Ba3NiNb2O9 (space group P-3m1), -2.25% uniaxial strain along [11-20]
functional: BEEF-vdW
maximum spin magnetic moment on a single atom: 1.586 μ_B
lab value: unstrained Ba3NiNb2O9 (P-3m1): ordered moment = 1.81 μB (for Ni, 2 K, neutron powder diffraction)